formula & symmetry & case & functional & remark & result & measured \\
\hline
orthorhombic In₂ZnAu₇Sb₂ & Fmmm & Ni replacing Au (Ni(Au)) (6-fold site), 1 in 14 & PET-OMat-S (machine-learned potential) & - & substitution energy 0.27 eV & - \\
orthorhombic YLaSi₂ & Amm2 & - & MACE-MPA-0 (machine-learned potential) & - & formation energy -0.75 eV per atom & - \\
orthorhombic W₁₄TiHf & Cmmm & neutral vacant W site (Va(W)) (site 4 of 6), 32-atom cell, from the pure elements & PBEsol & - & E_form 3.96 eV & - \\
monoclinic ZnSr₂NAs & P2₁/m & - & PET-MAD-S 1.6 (machine-learned potential) & - & lowest optical phonon frequency at Γ (imaginary shown as negative) 67.65 cm^-1 & - \\
zircon (ZrSiO₄) & - & Lu replacing Zr (Lu(Zr)), 1 in 8 & PBEsol & - & theoretical widest band gap in the vicinity of the Fermi level 4.645 eV; theoretical gap between the highest occupied and lowest unoccupied levels 0.000 eV & undoped ZrSiO4 (body-centred tetragonal, I41/amd): band gap = 6.5 eV (approximate experimental value) \\
tetragonal Ga₂InTi₅ & I4/mcm & neutral In-on-Ti antisite (In(Ti)) (11-fold site), 32-atom cell & r2SCAN+D3(BJ)-ATM & - & average DOS within approximately ±0.4 eV of the Fermi level 1.047 states/eV per atom & - \\
triclinic Bi₂Pd₅ & P-1 & neutral interstitial Pd (Pdᵢ), 28-atom cell, Bi-rich & HSE06 & doubtful: it includes the strain energy of another functional's geometry & E_form 1.03 eV & - \\
AgAlS2 & P3m1 & Co substituting for Ag, 11.1% Co & DD-RSH-CAM & - & theoretical widest band gap in the vicinity of the Fermi level 2.234 eV; theoretical gap between the highest occupied and lowest unoccupied levels 2.234 eV; net spin magnetization integrated over the cell 2 μB; largest atomic spin magnetic moment 1.989 μB & undoped AgAlS2 (I-42d): band gap = 3.13 eV (single crystal, room-temperature gap) \\
tetragonal Ga₆RhSr & P4/mmm & neutral interstitial Rh (Rhᵢ), 32-atom cell & TM & - & average DOS within approximately ±0.4 eV of the Fermi level 0.370 states/eV per atom & - \\
Mg$_{2}$S$_{7}$SeZn$_{6}$ & No. 156 & B on the Zn site (site 3 of 6), 1 of 18 replaced & HSE06 & - & theoretical widest band gap in the vicinity of the Fermi level 3.089 eV; theoretical gap between the highest occupied and lowest unoccupied levels 0.000 eV & - \\
monoclinic Tl₃Cs₂Cl₅ (010) & C2/m & 9.1 Å film & SG4 & - & theoretical smallest direct gap 3.705 eV & - \\
tetragonal Pt₂ScLa₂ & P4/mbm & Zn replacing Pt (Zn(Pt)), 1 in 12 & LDA & - & average DOS within approximately ±0.4 eV of the Fermi level 1.118 states/eV per atom & - \\
tetragonal PdV (100) & P4/nmm & 13.8 Å film & HSE06 & doubtful: it includes the strain energy of another functional's geometry & surface energy σ 2.02 J m-2 & - \\
orthorhombic MoZrSi (001) & Pnma & 12.3 Å film & HSE03 & - & average DOS within approximately ±0.2 eV of the Fermi level 0.505 states/eV per atom & - \\
rhombohedral CoSc₇Cl₁₂ & R-3 & Zr replacing Sc (Zr(Sc)) (next to 5 Cl and 1 Co), 1 in 14 & r2SCAN+rVV10 & - & theoretical widest band gap in the vicinity of the Fermi level 0.305 eV; theoretical gap between the highest occupied and lowest unoccupied levels 0.305 eV & - \\
monoclinic Ag₅Pd₂La₄ (100) & P2/m & 22.1 Å film & HSE06 & - & electron work function 3.40 eV & - \\
Pd4Te & P-421c & (001) surface, 14.4 Å film & r2SCAN+SOC & - & average DOS within approximately ±0.2 eV of the Fermi level 0.599 states/eV per atom & - \\
monoclinic Sn₃Ge₈Si₃ & Cm & Ga replacing Ge (Ga(Ge)) (site 5 of 8), 1 in 16 & HSE06 & - & substitution energy 0.09 eV & - \\
tetragonal CrK₃O₈ & I-42m & Ba replacing K (Ba(K)) (12-fold site), 1 in 6 & r2SCAN+rVV10 & - & substitution energy -1.79 eV & - \\
trigonal Ga₃In₃P₂As₄ & P3m1 & neutral vacant Ga site (Va(Ga)) (site 2 of 3), 48-atom cell & r2SCAN & doubtful & theoretical widest band gap in the vicinity of the Fermi level 0.228 eV & - \\
tetragonal Sn₂Cu₂AgNi₃ & P-4m2 & Zn replacing Ag (Zn(Ag)), 1 in 4 & r2SCAN & - & average DOS within approximately ±0.4 eV of the Fermi level 0.489 states/eV per atom & - \\
orthorhombic yttrium monoaluminate & Pnma & Hg replacing Al (Hg(Al)), 1 in 8 & LDA & doubtful: it includes the strain energy of another functional's geometry & substitution energy 10.65 eV & - \\
Ti4AlSiN2 & P-6m2 & - & PBEsol & - & elastic stiffness c33 329.3 GPa; elastic stiffness c44 147.6 GPa; Voigt-Reuss-Hill Poisson ratio ν_VRH 0.221; isotropic aggregate VP 8.641 km s⁻¹; shear sound speed (polycrystalline) 5.172 km s⁻¹; ΘD (elastic) 735.2 K & - \\
tetragonal Al₃GaCu₂ & P-4m2 & neutral vacant Al site (Va(Al)) (site 2 of 3), 48-atom cell, from the pure elements & SOGGA & doubtful: it includes the strain energy of another functional's geometry & E_form 2.33 eV & - \\